In experiments on Ga0.25Al0.75N (alloy, wurtzite, P63mc), the band gap is 5.25 eV (film, 300 K, deep-UV photoluminescence). When ordered Ga₀.₂₅Al₀.₇₅N in P6₃mc, hexagonal is calculated with hybrid DFT (HSE06), the theoretical minimum direct energy gap is 4.80 eV.

We ran DD-r2SCANH with spin-orbit coupling on HgRaTe₂ in I4/mcm, tetragonal and found that its smallest vertical gap relative to the band gap E_g, both from DD-r2SCANH is 0.17 eV.

We ran r2SCAN+U on Mn₂O₃ in R3̄, rhombohedral and found that its overpotential for the oxygen evolution reaction (OER) is 0.77 V, its reaction Gibbs energy ΔG of the OH-to-O step is 2.00 eV, its OH adsorption free energy is 1.01 eV and its absolute deviation of the OH* → O* reaction free energy from 1.6 eV is 0.40 eV.

When PbGa3Te4 in C2/m is calculated with hybrid DFT (HSE06), the theoretical electronic band gap is 0.9 eV.

When ThAl4C4 in I4/m is calculated with DFT (r2SCAN), the ρ is 5.73 g/cm^3, the formation energy with respect to competing phases is -29 meV/atom and the cohesive energy (E_coh) is 5.98 eV atom⁻¹.

We ran r2SCAN+rVV10 on Cu₂GeHgS₂Te₂ in Fmm2, orthorhombic and found that its mean atomic volume is 24 Å³/atom.

When O₅TiTl₂ in Pnma, orthorhombic is calculated with DFT (r2SCAN), the G-modulus is 56 GPa and the elastic modulus is 149 GPa.

When two-layer pseudowollastonite (CaO₃Si) (ion: H, by: interstitial, directions: 1) is calculated with a learned potential (on structures that it relaxed and DFT didn't), the lowest barrier to long-range interstitial H migration from a machine-learned interatomic potential is 0.27 eV.

When Ga₂Pt₃Si₄ in C2/m, monoclinic is calculated with DFT (r2SCAN), the mean atomic volume is 16 Å³/atom.

We ran DFT (r2SCAN) on Hf₅N₃Zr in C2/m, monoclinic and found that its ρ is 12.22 g/cm^3, its formation energy with respect to competing phases is 12 meV/atom, its cohesive energy (E_coh) is 7.12 eV atom⁻¹ and its Fermi-level density of states is 0.41 per eV per atom.

When Co₂FeNi₂Zn in P4/mmm, tetragonal is calculated with DFT (r2SCAN), the incompressibility is 183 GPa.

When a (101̄3)-oriented surface of N₂W in P6₄22, hexagonal is calculated with DFT (r2SCAN) (remark: may be polar), the surface energy σ is 1.6 J/m².

We ran DFT (r2SCAN) on Hf₃Si₄Zr₂ in P4₁2₁2, tetragonal and found that its ΔE_f is -0.9 eV atom⁻¹.

When LiScIr4Si4 in P4/mmm is calculated with DFT (PBEsol), the ΔE_f is -0.8 eV atom⁻¹.

We ran r2SCAN+rVV10 on B₂HfMgO₆ in R3̄, rhombohedral and found that its mean atomic volume is 10 Å³/atom.

When a (0001)-oriented surface of Al₂Cr₄O₉ in P321, trigonal is calculated with DFT (r2SCAN), the surface energy σ is 1.6 J/m².

We ran DFT (r2SCAN) on B2 GaRu in Pm3̄m, cubic and found that its incompressibility is 227 GPa.

We ran DFT (r2SCAN) on PbZr₂ in P6₃/mmc, hexagonal and found that its ΔE_f is -0.3 eV atom⁻¹.

We ran DFT (PBEsol) on Ti3VC3N in I4132 and found that its incompressibility is 292 GPa.

We ran DFT (PBEsol) on Al₃Ba₂Ir₅Sc₈ in I4/mmm, tetragonal and found that its ΔE_f is -0.6 eV atom⁻¹.

We ran r2SCAN+rVV10 on Cl₉KNb₂ in P6₃/mmc, hexagonal and found that its mean atomic volume is 30 Å³/atom.

When Na₂O₄Sr in I4̄2d, tetragonal is calculated with DFT (r2SCAN), the mean atomic volume is 15 Å³/atom.

When Ca₂O₁₀PbSi₂Sn in P2₁, monoclinic is calculated with DFT (r2SCAN), the G-modulus is 32 GPa and the elastic modulus is 86 GPa.

We ran DFT (r2SCAN) on As₇Si₁₇Ti₁₂ in Amm2, orthorhombic and found that its mean atomic volume is 15 Å³/atom.

We ran DFT (r2SCAN) on AgZnZr₂ in Fm3̄m, cubic and found that its largest local moment is 0.36 μ_B, its magnetization is 0.00 T, its magnitude of the spin polarisation of the Fermi-level density of states is 0.00 % and its ferromagnetic stabilization energy relative to the lowest competing magnetic order is -6 meV per magnetic atom.

When AuSbP2F12 in Cmce is calculated with HSE06+D3, the theoretical electronic band gap is 5.4 eV.

We ran hybrid DFT (HSE06) on Be13Se15 in Cm and found that its theoretical electronic band gap is 1.2 eV.

When ordered Sn₀.₅Si₀.₅S₂ in I4̄, tetragonal is calculated with DFT (r2SCAN), the electronic part of the relative permittivity at the r²SCAN level is 5.11.

We ran DFT (r2SCAN) on NZr₂ in P4₂/mnm, tetragonal (face: (1 1 1)) and found that its (111) surface energy (lowest-energy termination) is 1.85 J/m² and its work function of the most stable (111) termination is 4.05 eV.

We ran DFT (r2SCAN) on a (001)-oriented surface of BPd₃ in P2₁/c, monoclinic and found that its WF is 4.8 eV.

We ran DFT (r2SCAN) on Ga₅N₇TiZn in P1, triclinic and found that its net spin moment is 0.0 Bohr magnetons per atom.

When Be2GeSiN4 in I-42m is calculated with hybrid DFT (HSE06), the HSE06 bulk modulus is 235 GPa, the shear modulus calculated with the HSE06 hybrid functional is 176 GPa and the E (HSE06) is 422 GPa.